Computed values

Q: What does DFT (PBEsol) give for hexagonal O2Ti (P6222)?
A: The cell volume per atom is 19.8 Å³ per atom.
As measured, O2Ti (P42/mnm) has a volume of 10.38 Å³/atom (diffraction).

Task: estimate the DFT (PBEsol) result for orthorhombic GeSi4Sn (Imm2).
Answer: cell volume per atom 22.6 Å³ per atom

Q: What does DFT-LDA give for SrHfP2 (R-3m)?
A: The cell volume per atom is 21.4 Å³ per atom.

Task: estimate the EAM (force field) result for hexagonal Au2PdPt (P-6m2).
Answer: cell volume per atom 16.0 Å³ per atom

Task: estimate the rVV10 result for orthorhombic ordered W0.5Mo0.5Te2 (Pmmn) (uniaxial [001] strain of +1.5%).
Answer: cell volume per atom 26.8 Å³ per atom

Q: What does DFT (PBEsol) give for orthorhombic Ag3Cu3Sn2 (Pmm2)?
A: The cell volume per atom is 16.1 Å³ per atom.

Q: What does DFT-LDA give for HfTe2 (P-3m1)?
A: The cell volume per atom is 27.6 Å³ per atom.

Task: estimate the DFT (PBE) result for cubic Cl3CsPb (Pm-3m) ((001) plane strained biaxially by -1.6%).
Answer: cell volume per atom 36.5 Å³ per atom
In experiments on unstrained Cl3CsPb (Pm-3m), the volume is 35.22 Å³/atom (diffraction).

Task: estimate the DFT-LDA result for tetragonal BaInP (I41md) (at 1.5 GPa).
Answer: cell volume per atom 27.4 Å³ per atom

Task: estimate the GFN1-xTB (tight binding) result for orthorhombic AlB3N4 (Pmm2) (remark: doubtful: it relaxed to a cell whose proportions differ from the given one's by over 8%).
Answer: cell volume per atom 11.6 Å³ per atom

Q: What does PET-OMAD-S (machine-learned potential) give for monoclinic ordered MgGe0.5Si0.5N2 (Pc) (uniaxial [100] strain of -2%)?
A: The cell volume per atom is 11.1 Å³ per atom.

Q: What does PET-MAD-S 1.6 (machine-learned potential) give for wurtzite GaP (P63mc) (-1.5% biaxial strain in the (0001) plane)?
A: The cell volume per atom is 19.7 Å³ per atom.
In the lab, unstrained GaP (F-43m) shows a volume of 20.24 Å³/atom (diffraction).

Q: What does PBE+U give for Eu2Ge5N8 (Pmn21)?
A: The cell volume per atom is 14.3 Å³ per atom.

Task: estimate the Tersoff (force field) result for 19H-SiC (P3m1) (-0.5% biaxial strain in the (10-10) plane).
Answer: cell volume per atom 10.0 Å³ per atom
Measurements on unstrained SiC (P3m1) find a volume of 10.34 Å³/atom (diffraction).

Q: What does DFT-LDA give for rhombohedral Al4C3?
A: The cell volume per atom is 11.2 Å³ per atom.
Experimentally, Al4C3 (R-3m) has a volume of 11.42 Å³/atom (diffraction).

Task: estimate the SevenNet-0 (machine-learned potential) result for tetragonal FSbSe2 (P42/mmc).
Answer: cell volume per atom 34.2 Å³ per atom

Task: estimate the DFT (PBE) result for tetragonal Ge3SSe2 (I4/mmm).
Answer: cell volume per atom 22.0 Å³ per atom

Task: estimate the BLYP result for hexagonal In2N2S2Zr (P-6m2) (at 8 GPa).
Answer: cell volume per atom 17.7 Å³ per atom

Task: estimate the DFT-LDA result for hexagonal close-packed Ru.
Answer: cell volume per atom 13.1 Å³ per atom
As measured, it has a volume of 13.57 Å³/atom (diffraction).

Q: What does rigid-ion Morse (force field) give for orthorhombic ordered Sr0.5Ca0.5TiO3 (Pmm2) (remark: doubtful)?
A: The cell volume per atom is 11.7 Å³ per atom.

Task: estimate the DFT (PBEsol) result for tetragonal Al2NiRh (P4/mmm).
Answer: cell volume per atom 12.5 Å³ per atom

Task: estimate the DFT (PBEsol) result for trigonal ordered InP0.5As0.5 (P3m1) (ordering with P3m1 symmetry, 50% of pairs unlike).
Answer: cell volume per atom 26.8 Å³ per atom

Task: estimate the DFT (PBEsol) result for Zr5Al2C3 (R-3m).
Answer: cell volume per atom 16.2 Å³ per atom

Q: What does GFN1-xTB (tight binding) give for Al2PAs (P3m1)?
A: The cell volume per atom is 21.4 Å³ per atom.